First-principles data

fcc Co, treated as non-magnetic by PBEsol => DOS near E_F (about ±0.4 eV) 2.125 states/eV per atom
BaCdAsF in P4/nmm, +3% uniaxial strain along [001] by MACE-MPA-0 (machine-learned potential) => strain energy 2.366 meV/atom, uniaxial tensile stress (negative in compression) 1.061 GPa
orthorhombic ordered Hf0.5Zr0.5O2 in Cmmm by PBE => crystal density 7.166 g/cm3, average nearest-neighbor distance 2.100 Å, cell length a 6.896 Å, unit-cell parameter b 6.911 Å, unit-cell parameter c 3.245 Å, minimum nearest-neighbour distance for Zr 2.112 Å
monoclinic silver cerium yttrium selenide Ag2CeYSe4 in C2/m by HSE06 => maximum site-projected spin moment 0.992 μB
WNb2Mo3Co7 in R3m, +0.75% biaxial strain in the (11-20) plane by r²SCAN (remark: doubtful) => volume 13.3 Å³/atom
orthorhombic potassium scandium titanium oxide KScTi2O6 in Amm2, using the KScZr2O6 cell parameters by PBE => theoretical E_g (direct) 2.776 eV
β-SrSi2, uniaxial [001] strain of +2.4%, laterally clamped by PBEsol => DOS near E_F (about ±0.2 eV) 0.295 states/eV per atom, strain energy 5.733 meV/atom, uniaxial tensile stress (negative in compression) 3.445 GPa
cubic MnZn4 intermetallic in Im-3m, uniaxial [001] strain of +2% by LDA (VWN) (remark: not the ground state; doubtful) => DOS near E_F (about ±0.4 eV) 0.773 states/eV per atom
cubic nickel selenide NiSe in Fm-3m, at a pressure of 3 GPa by PBE => single-crystal elastic constant C44 20.29 GPa, ν_H 0.361, longitudinal wave velocity of the polycrystalline aggregate 4.886 km/s, transverse wave speed c_T in a polycrystalline solid 2.281 km/s, Debye temperature (elastic) 309.3 K
orthorhombic As2 B3 P1 in Imm2, ε_biax = +0.8% in the (100) plane by GFN1-xTB (tight binding) => theoretical band gap 1.44 eV
BaYSiH in P-6m2 by PBE => theoretical band gap 0.00 eV
orthorhombic Ge1 Hf1 O4 in Cmmm by HSE06@PBE => theoretical E_g (direct) 3.423 eV
tetragonal gallium telluride Ga2Te5 in I4/m by PBEsol => Hill-averaged shear modulus G_H 19.89 GPa, polycrystalline Young's modulus (Hill) 46.16 GPa, single-crystal elastic constant C11 49.73 GPa, single-crystal elastic constant C12 1.84 GPa, single-crystal elastic constant C13 9.68 GPa
rhombohedral Al2 As3 In2 Sb1 in R3m by PET-OMAD-S (machine-learned potential) => bulk elastic modulus 54 GPa
cubic ordered Ba0.75Ca0.25Br2 in Pm-3m by r²SCAN => theoretical E_g (direct) 4.364 eV
Ti2MnOs in Fm-3m by PBE => DOS near E_F (about ±0.2 eV) 0.652 states/eV per atom, ⟨v_F⟩ 4.279 10⁵ m/s, spin polarization near E_F -33.93 %, maximum site-projected spin moment 0.737 μB
rhombohedral Li1 S6 Sb1 Ti2 in R3 by r²SCAN (remark: doubtful) => directionally averaged hole effective mass (harmonic mean) 1.201 m_e
rhombohedral lithium cadmium zinc fluoride Li2CdZnF6 in R3, ε_biax = -0.5% in the (11-20) plane by PBEsol => CBM effective mass 0.53 m_e
SnSe2 in I-42d by MACE-MPA-0 (machine-learned potential) (remark: doubtful: it relaxed to a cell whose proportions differ from the given one's by over 8%) => volume 32.3 Å³/atom; vs experiment: SnSe2 (P-3m1): volume = 25.64 Å³/atom (diffraction)
monoclinic barium strontium titanium oxide BaSrTi2O6 in Cm, ε_biax = +1% in the (001) plane by PBEsol (remark: without LO-TO splitting) => highest optical phonon frequency at Γ 725 1/cm
beta-Si3N4 in P6_3/m, starting from the P63/m structure by PET-OMat-S (machine-learned potential) => volume 10.6 Å³/atom; vs experiment: volume = 10.40 Å³/atom (295 K, diffraction)
stannite-type Cu2ZnGeTe4, ε_biax = +1% in the (100) plane by PET-OMat-S (machine-learned potential) => strain energy 0.977 meV/atom, average in-plane stress (tensile positive) 0.564 GPa
MnTiO3 in R3c, at 8 GPa by rigid-ion Morse (force field) => volume 10.3 Å³/atom; vs experiment: MnTiO3 (R-3) at ambient pressure: volume = 10.89 Å³/atom (diffraction)
orthorhombic Fe1 I1 P1 in Pmn2_1, uniaxial [010] strain of +2% by PBEsol (remark: without LO-TO splitting) => highest optical phonon frequency at Γ 398 1/cm